hexagonal ordered FeSe<sub>0.5</sub>S<sub>0.5</sub> [P-6m2], same cell size and shape as Ti<sub>2</sub>SeS / DFT (PBE) / lowest optical phonon at the zone centre (negative if imaginary) 114.4 cm⁻¹
Fe<sub>2</sub>AlO<sub>4</sub> spinel, shear strain of +2.4% between the [001] and [110] directions / DFT (PBEsol) / mean distance to the nearest neighbour 1.874 Å / shortest distance from Fe to its first shell of neighbours 2.065 Å / longest distance from Fe to its first shell of neighbours 2.076 Å
3R-NbS<sub>2</sub> [R3m] / vdW-DF-cx / resistivity times mean free path, ρλ (in the basal plane) 10.46 10⁻¹⁶ Ω m² / resistivity times mean free path, ρλ (along c) 69.93 10⁻¹⁶ Ω m²
tetra-auricupride (AuCu), under 1.5 GPa / PET-OMat-S (machine-learned potential) / volume 15 Å³/atom; vs experimental value: AuCu (P4/mmm) at ambient pressure: volume = 14.39 Å³/atom (diffraction)
WReS4, sheet / PBEsol+SOC / work function 4.2 eV
orthorhombic PtNi<sub>3</sub>Si<sub>4</sub> [Cmc2<sub>1</sub>] / DFT (PBE) / density of states within about 0.4 eV of the Fermi level 0.299 states/eV per atom
ordered ZrS<sub>1.25</sub>Se<sub>0.75</sub>, nanosheet, +0.8% in-plane biaxial strain / r2SCAN meta-GGA / electron affinity 5.2 eV
trigonal Ti<sub>3</sub>Ta<sub>3</sub>Al<sub>2</sub>C<sub>4</sub> [P3m1] / DFT (PBEsol) / energy of formation -0.8 eV/atom